Simulation summary

Compound & Symmetry & System & Functional & Remark & Result & observed \\
\hline
In2AsSb & P3m1 & - & PBEsol0 & - & calculated bandgap 0.7 eV & InAs0.50Sb0.50 (alloy, zinc blende, F-43m): band gap 0.11 eV (film, 5 K, magneto-infrared transmission) \\
HgB₂CSi & Pmn2₁, no. 31 & - & AM05 & - & near-Fermi-level density of states (DOS, window half-width ≈ 0.4 eV) 0.117 states/eV per atom & - \\
GaAl3N4 & P3m1 & neutral Al vacancy (site 1 of 3), 32-atom cell, from the pure elements & PBE+D3(BJ) & doubtful: it includes the strain energy of another functional's geometry & formation energy E_f 9.4 eV & - \\
rock-salt LuSe & Fm-3m & (110) surface, 8.0 Å film & PBE+D3 & - & surface energy 1.1 J/m2 & - \\